FeCoSn₂ in P6/mmm
functional: PBE
magnetic moment: 0.5 Bohr magnetons per atom

Hf₂ZrS₄Te₂ in C2/m
functional: r²SCAN+D3(BJ)
calculated band-gap energy: 0.6 eV

Bi₂Sb₂SeTe₅ in Cm, two-dimensional (2D) nanosheet, 2-layer-thick film
functional: PBE+D3(BJ)
average nearest-neighbor distance ⟨dNN⟩: 3.030 Å
thickness excluding van der Waals radii: 17.50 Å
mean interlayer distance: 10.03 Å

α-Rh₂O₃, (0001) surface plane, d_slab = 9.3 Å
functional: WC
electron affinity: 4.6 eV

ordered Ta₀.₅Nb₀.₅P in Cm, Si_P center (site 7 of 8), with 6.25% silicon
functional: PBE
average DOS within approximately ±0.4 eV of the Fermi level: 0.264 states/eV per atom

ordered MoS₁.₅Se₀.₅ in Cm, two-dimensional (2D) nanosheet, 4-layer-thick film
functional: PBE+D3(BJ)
energy of cleavage: 0.6 J/m2

GeP in C2/m, two-dimensional (2D) nanosheet, 1 ML
functional: PBE+D3(BJ)
energy of cleavage: 0.5 J/m2

Ba2InBi in Amm2, (010) surface, 10.6 Å film
functional: PW91
remark: doubtful: it includes the strain energy of another functional's geometry
surface formation energy: 0.6 J/m2

geversite (PtSb₂), neutral V_Sb center, Sb-rich limit, 24-atom supercell
functional: r2SCAN
energy of formation: 2.7 eV

Tl₃AsS₃ in R3m
functional: PBEsol
cell volume per atom: 26 Å^3/atom
experiment: volume 26.41 Å³/atom (diffraction)

O3-type NaCrS₂ in R-3m, (11-20) surface plane, d_slab = 7.1 Å
functional: PBE
electron affinity: 3.8 eV

corundum-type In₂O₃ in R-3c, (0001) surface plane, d_slab = 7.4 Å
functional: PBE+D3
VBM depth below vacuum: 6.6 eV
experiment: In2O3 (Ia-3): ionisation energy 8.15 eV

GeSi3C3Sn in Cm, P substituting for Si (next to 4 C), 8.33% P
functional: PBEsol
lattice parameter a: 12.69 Å
cell parameter along the b axis: 3.396 Å
lattice constant c: 5.963 Å
average bond length at the dopant site (4 nearest neighbors): 2.256 Å
volume change per atom: 1.459 %

TaWS₂Se₂ in P3m1, P_S center (next to 3 W), with 12.5% phosphorus
functional: rev-vdW-DF2
average DOS within approximately ±0.4 eV of the Fermi level: 0.483 states/eV per atom

ordered PdGe₀.₅Si₀.₅ in Cm
functional: r2SCAN
calculated band-gap energy: 0.0 eV

ordered Si₀.₅Sn₀.₅ in F-43m
functional: LDA
cell volume per atom: 27 Å^3/atom

Cd₆SSe₃Te₂ in P3m1
functional: LAK
calculated maximum bandgap in the neighbourhood of the Fermi energy: 0.719 eV
calculated energy separation between the highest filled and lowest empty states: 0.719 eV

ordered AlAs₀.₅Sb₀.₅ in P-4m2
functional: PBE
lattice parameter a: 4.236 Å
lattice constant c: 11.93 Å

Tl3InS4 in I422
functional: r2SCAN
directionally averaged hole effective mass (harmonic mean): 0.544 m₀

ScInAlGaN₄ in Imma
functional: PBEsol
ΔH_mix relative to ScInAl₂N₄ (Imma) and ScInGa₂N₄ (Imma): 0.871 meV per atom

zinc blende ZnSe, (110) surface plane, d_slab = 8.0 Å
functional: r2SCAN
average nearest-neighbor distance ⟨dNN⟩: 2.400 Å
vertical distance between the film's topmost and bottommost nuclei: 6.377 Å
minimum nearest-neighbour distance: 2.388 Å

rutile SnO2 in P42/mnm, (110) surface, 10.1 Å film
functional: HSE06@PBE
VBM depth below vacuum: 8.6 eV
experiment: SnO2 (P42/mnm): ionisation energy 8.6 eV

TaC in F-43m, N substituting for C, 1 in 16
functional: PBE
lattice parameter a: 4.823 Å
average bond length at the dopant site (4 nearest neighbors): 2.080 Å
volume change per atom: -0.380 %

BiTe in P-3m1, neutral Bi vacancy (site 2 of 3), 36-atom cell, Bi-rich
functional: PBE+D3(BJ)
remark: doubtful
energy of formation: 2.3 eV